tetragonal CsAcTa2O7 in #123
functional: r2SCAN
electron mass (in the ab plane): 0.38 m_e

tetragonal La2MgPt3Zn4 in #115
functional: r2SCAN
electrons per atom (filled shells, La 5d): 2.4
band centre from the Fermi level (filled shells, La 5d): -2.63 eV
electrons per atom (filled shells, La 4f): 0.2
band centre from the Fermi level (filled shells, La 4f): -2.12 eV
electrons per atom (filled shells, Pt 5d): 9.2
band centre from the Fermi level (filled shells, Pt 5d): -3.35 eV

orthorhombic Cs2CdI3Cl in #71
functional: r²SCAN+rVV10
hole mass (along b): 0.97 m_e
hole mass (along c): 7.1 m_e
hole mass (along a): 31 m_e

monoclinic Sr4RhSb in #15
functional: r2SCAN
formation energy: -0.6 eV/atom

trigonal Ca3Ni2Cu2As4 in #164
functional: HSE06
calculated band gap: 0.0 eV

cubic Sc3Ni6Al2 in #229
functional: r2SCAN
volume: 14 Å³/atom

monoclinic Y6P5Se in #12
functional: r2SCAN
electrons per atom (filled shells, Y 4d): 2.0
electrons per atom (filled shells, P 3p): 4.0
band centre from the Fermi level (filled shells, P 3p): -2.90 eV
electrons per atom (filled shells, Se 4p): 4.7
band centre from the Fermi level (filled shells, Se 4p): -4.44 eV

orthorhombic Ca2Co3Ir2B4 in #69
functional: r2SCAN
states at the Fermi level per eV per atom of its element (Ca 3d): 0.17
states at the Fermi level per eV per atom of its element (Co 3d): 0.72
states at the Fermi level per eV per atom of its element (Ir 5d): 0.58
states at the Fermi level per eV per atom of its element (B 2p): 0.33

hexagonal Hf3Zr3CoGa2 in #189
functional: r2SCAN
magnetisation: 0.066 T
spin polarisation at Fermi level: -11 %

hexagonal Y3Mg3IrPdCu in #174
functional: r2SCAN
absorption of a small sphere in water (400 to 700 nm): 20 μm²/μm³
absorption of a small sphere in water (700 to 1350 nm): 5.5 μm²/μm³

rhombohedral LaMn4S8 in #166
functional: HSE06
calculated band gap: 0.0 eV

rhombohedral SrIrZn2 in #160
functional: r2SCAN
resistivity times mean free path along worst axis: 32.3 ×10⁻¹⁶ Ω m²

triclinic C8H22Al2F2N2O8P2 in #2
functional: r²SCAN+rVV10
mean electron effective mass: 1.10 m_e

orthorhombic La4CuTe3 in #65
functional: HSE06
sizes of the largest moments within atomic spheres (Cu): 0.10 μB

tetragonal ScFe2Ga2C in #123
functional: r2SCAN
elastic constant (C11): 287 GPa
elastic constant (C12): 64.1 GPa
elastic constant (C13): 76.2 GPa
elastic constant (C33): 181 GPa
elastic constant (C44): 62.1 GPa
elastic constant (C66): 69.4 GPa

orthorhombic AgCrF4 in #53
functional: r²SCAN+U
largest spin moment within a sphere: 2.37 μB
mean spin splitting in the top 1 eV of filled states: 0.038 eV
mean spin splitting in the bottom 1 eV of empty states: 0.055 eV
best other order less best altermagnet: 0.0 meV per magnetic atom

triclinic KGaBr6 in #1
functional: r²SCAN + SOC
valence spin splitting: 81 meV
conduction spin splitting: 4 meV

monoclinic K2Np2TiS6 in #12
functional: r²SCAN+rVV10
volume: 26 Å³/atom

C6H2CdN2O4 in P21/c
functional: r²SCAN+rVV10
field gradient Vzz (Cd): 8.50 ×10²¹ V/m²
field gradient's asymmetry (Cd): 0.31

monoclinic Ti2NiSb in #11
functional: r2SCAN
interband ε2 (3 eV): 16
interband ε2 (5 eV): 9.1

InAsSe3 in C2/m
functional: r²SCAN+rVV10
bulk over shear modulus: 2.92
longitudinal sound speed: 2.46 km/s
transverse sound speed: 1.20 km/s
mean sound speed: 1.34 km/s
Debye temperature: 130 K
minimum lattice thermal conductivity: 0.28 W/(m K)

cubic MnAgAuAl in #216
functional: r2SCAN
absorption of a small sphere in water (400 to 700 nm): 22 μm²/μm³
absorption of a small sphere in water (700 to 1350 nm): 4.7 μm²/μm³

cubic Y2RuZn in #225
functional: r2SCAN
interband ε2 (3 eV): 9.8
interband ε2 (5 eV): 11

defect chalcopyrite CdGa2Se4
functional: r²SCAN+rVV10
elastic constant (C16): -1.2 GPa

rhombohedral Fr3AuS2 in #167
functional: r²SCAN+rVV10
volume: 41 Å³/atom

La2IrPdAs2O2 in P-4m2
functional: r2SCAN
remark: metallic, and in good metals electrons carry most of the heat
bulk over shear modulus: 2.67
longitudinal sound speed: 4.08 km/s
transverse sound speed: 2.04 km/s
mean sound speed: 2.29 km/s
Debye temperature: 257 K
minimum lattice thermal conductivity: 0.65 W/(m K)

Mg6Cu16Si7-type Nb6Ni16Ge7
functional: r2SCAN
formation energy: -0.4 eV/atom

MgPd9Cu2 in P4/mmm
functional: r2SCAN
permittivity at 633 nm (ε1): -13
permittivity at 633 nm (ε2): 18

L21 Ni2TiIn
functional: r2SCAN
calculated band gap: 0.0 eV

rhombohedral Tl3Bi3TiSe8 in #166
functional: r²SCAN+rVV10
volume: 30 Å³/atom

monoclinic MnAlGe in #8
functional: HSE06
calculated band gap: 0.0 eV
lab value: MnAlGe (P4/nmm): band gap = 0 eV (metallic, no gap)

orthorhombic MnPd3O6 in #65
functional: r²SCAN+U
largest spin moment within a sphere: 4.20 μB